First-principles data

formula	symmetry	system	functional	remark	result	observed
Nb6GaCo	Pm-3	-	GGA-PBEsol	-	density of states within about 0.2 eV of the Fermi energy 1.226 states/eV per atom; degree of spin polarisation around EF 10.64 %; highest spin moment of any atom 0.305 Bohr magnetons	-
Zr2AgAuIn4	Amm2	-	GGA-PBEsol	-	density of states within about 0.2 eV of the Fermi energy 0.533 states/eV per atom	-
Sn4Pd2Ni	Cm	(010) plane strained biaxially by -4.5%	r2SCAN+rVV10	-	density of states within about 0.2 eV of the Fermi energy 0.369 states/eV per atom	-
Ca	I4/mmm	-	PBEsol+D3	doubtful	density of states within about 0.2 eV of the Fermi energy 1.697 states/eV per atom; average Fermi velocity 2.956 10⁵ m/s	-
Ba2ReNiO6	Fm-3m	-	PBEsol+U	-	density of states within about 0.2 eV of the Fermi energy 0.677 states/eV per atom; degree of spin polarisation around EF 16.29 %; highest spin moment of any atom 1.373 Bohr magnetons	Ba2ReNiO6 (six-layer hexagonal, P3m1): ordered moment 1.6 μB (for Ni, along c, neutron powder diffraction)
FeV3Nb2	R-3m	+1.6% (0001) biaxial strain, out-of-plane dimension fixed	r²SCAN	doubtful: the average over energy may be far from the value at the Fermi level itself, and can even change the other way	density of states within about 0.2 eV of the Fermi energy 0.847 states/eV per atom	-
In2B2N3Sb	Imm2	-	vdW-DF3-opt1	-	density of states within about 0.2 eV of the Fermi energy 0.181 states/eV per atom	-
Zr7Ti	Immm	-	GGA-PBEsol	-	density of states within about 0.2 eV of the Fermi energy 1.170 states/eV per atom	-
In3AlN2Sb2	Pmm2	-	HSE	-	density of states within about 0.2 eV of the Fermi energy 0.211 states/eV per atom	-
BaMgCu2P2	P-3m1	-3% biaxial strain in the (10-10) plane	HSE	-	density of states within about 0.2 eV of the Fermi energy 0.025 states/eV per atom	-
IrLi2Br2Cl4	P-1	(001) plane strained biaxially by +1%	rev-vdW-DF2	-	density of states within about 0.2 eV of the Fermi energy 0.793 states/eV per atom; E_strain 0.570 meV/atom; average in-plane stress (tensile positive) 0.549 GPa	-
Zn3AuCd2	R-3m	(0001) plane strained biaxially by +1%	GGA-PBEsol	-	density of states within about 0.2 eV of the Fermi energy 0.240 states/eV per atom; average in-plane stress (tensile positive) 1.263 GPa	-
GaIn2La3	P-3m1	(11-20) plane strained biaxially by +0.8%	r2SCAN+rVV10	-	density of states within about 0.2 eV of the Fermi energy 0.456 states/eV per atom; E_strain 1.329 meV/atom; average in-plane stress (tensile positive) 0.891 GPa	-
Lu3As2Se	P-3m1	at the lattice parameters of Sc3As2Se	MS-B86bl	-	density of states within about 0.2 eV of the Fermi energy 0.212 states/eV per atom	-
IrRhSi2	P21/m	-0.5% biaxial strain in the (010) plane	optB88-vdW	doubtful: the average over energy may be far from the value at the Fermi level itself, and can even change the other way	density of states within about 0.2 eV of the Fermi energy 0.361 states/eV per atom	-
YSc2Pd3	P4/mmm	+1.6% biaxial strain in the (001) plane, other dimensions held	vdW-DF-C09	-	density of states within about 0.2 eV of the Fermi energy 0.701 states/eV per atom	-
Ti2HfSSe5	P3m1	-	LDA	-	density of states within about 0.2 eV of the Fermi energy 0.262 states/eV per atom	-
Si2CSn	Pmm2	-	HSE	doubtful: the average over energy may be far from the value at the Fermi level itself, and can even change the other way	density of states within about 0.2 eV of the Fermi energy 0.304 states/eV per atom	-
BiSn3InPd3	Pmm2	4.5 GPa	GGA-PBEsol	-	density of states within about 0.2 eV of the Fermi energy 0.403 states/eV per atom	-
Zr3Te2	I4/mmm	(001) plane strained biaxially by +3%	r2SCAN+D3(BJ)	-	density of states within about 0.2 eV of the Fermi energy 0.464 states/eV per atom; E_strain 27.96 meV/atom; average in-plane stress (tensile positive) 5.720 GPa	-
HfLa2O2	I4/mmm	-	AM05	-	density of states within about 0.2 eV of the Fermi energy 1.412 states/eV per atom	-
CsKAl2Pb2	P4mm	on the lattice of CsKIn2Pb2	r²SCAN	-	density of states within about 0.2 eV of the Fermi energy 0.330 states/eV per atom	-
GaAlTa6P	P-6	at the lattice parameters of Zr6AlGaP	HSE	-	density of states within about 0.2 eV of the Fermi energy 0.455 states/eV per atom	-
PdNi2Co	P4/mmm	-	r²SCAN	-	density of states within about 0.2 eV of the Fermi energy 0.907 states/eV per atom; average Fermi velocity 3.691 10⁵ m/s; degree of spin polarisation around EF -66.59 %; highest spin moment of any atom 2.052 Bohr magnetons	-
ZnRuY2C	P4/mmm	(100) plane strained biaxially by -1%	r2SCAN+rVV10+SOC	-	density of states within about 0.2 eV of the Fermi energy 0.269 states/eV per atom	-
Cu2Te	Cmcm	-	HSE06+D3(BJ)	doubtful: it relaxed to a cell whose proportions differ from the given one's by over 8%	density of states within about 0.2 eV of the Fermi energy 0.256 states/eV per atom	-
RhSnF6	R-3	-	GGA-PBEsol	-	density of states within about 0.2 eV of the Fermi energy 0.315 states/eV per atom	-
AlCo3Ag3	R3m	non-spin-polarized	v2-sregTM	-	density of states within about 0.2 eV of the Fermi energy 1.264 states/eV per atom	-
Al2Ni3PdTi2	P3m1	under uniaxial strain of -1% in the [1-100] direction	GGA-PBEsol	-	density of states within about 0.2 eV of the Fermi energy 0.705 states/eV per atom; E_strain 0.923 meV/atom; uniaxial stress σ (positive in tension) -2.028 GPa	-
rhombohedral Cr2Se3	-	(0001) plane strained biaxially by -2%	r²SCAN	-	density of states within about 0.2 eV of the Fermi energy 0.073 states/eV per atom; degree of spin polarisation around EF 94.70 %; highest spin moment of any atom 3.176 Bohr magnetons	unstrained Cr2Se3 (R-3): ordered moment 2.6 μB (for Cr, 6.5 K, quoted from the magnetic structure study of Adachi et al.)
Ti5HfSi4	P4/m	-	mBEEF	-	density of states within about 0.2 eV of the Fermi energy 0.761 states/eV per atom	-
Ag2Cu3Pd4	Immm	-	GGA-PBEsol	-	density of states within about 0.2 eV of the Fermi energy 0.506 states/eV per atom	-